triclinic Bi$_{4}$Fe$_{3}$CrO$_{12}$ (P1)
functional: r²SCAN, an upper bound
E$_{nonpolar}$ − E$_{polar}$: 6.6 meV per atom
ferroelectric switching barrier: 7.7 meV per atom

orthorhombic Hf$_{2}$MoO$_{6}$ (Pbcn)
functional: r²SCAN+U
average volume per atom: 12 Å³/atom

BaMg2Bi2 (P-3m1)
functional: r²SCAN
average volume per atom: 34 Å³/atom
measured: volume = 33.63 Å³/atom (diffraction)

orthorhombic Si$_{2}$Te (Cmcm)
functional: r²SCAN+rVV10
bulk modulus: 38 GPa